PtOTe [P3m1, #156] / GGA-PBEsol / average volume per atom: 16.0 Å³ per atom
rock-salt SnSe [Fm-3m] / GGA-PBE / average volume per atom: 27.6 Å³ per atom; vs experiment: volume = 27.27 Å³/atom (diffraction)
CuPt-ordered Ga2PAs, [11-20] axis strained uniaxially by +1.5% / GGA-PBE / average volume per atom: 22.4 Å³ per atom
AlNiPtAs [Pmn2_1, #31], biaxial ε∥ = +0.75%, (001) plane / GGA-PBE / average volume per atom: 15.3 Å³ per atom
wurtzite InN [P6_3mc, #186] / PBE+D3(BJ) / average volume per atom: 15.8 Å³ per atom; vs experiment: volume = 15.39 Å³/atom (diffraction)
TiSi2O6 [C2, #5], biaxial ε∥ = -0.8%, (001) plane / GGA-PBEsol / average volume per atom: 14.5 Å³ per atom
InBr [Cmcm], at 4.5 GPa / PET-MAD-S 1.6 (machine-learned potential) / average volume per atom: 27.4 Å³ per atom; vs experiment: InBr (Cmcm) at ambient pressure: volume = 32.67 Å³/atom (diffraction)
CrCl2 [Pnn2], -0.8% biaxial strain in the (001) plane / GGA-PBEsol / average volume per atom: 21.2 Å³ per atom; vs experiment: unstrained CrCl2 (Pnnm): volume = 23.00 Å³/atom (diffraction)
SnZnCu2S3Se [P1, #1], P1 ordering, 50% unlike pairs / GGA-PBEsol / average volume per atom: 20.2 Å³ per atom
Ti2CSi [Pmmn, #59] / GGA-PBE / average volume per atom: 13.3 Å³ per atom
ZnCdCaO3 [P3m1, #156] / GGA-PBEsol / average volume per atom: 15.0 Å³ per atom
alpha-BiLi, under 2 GPa / GGA-PBE / average volume per atom: 23.0 Å³ per atom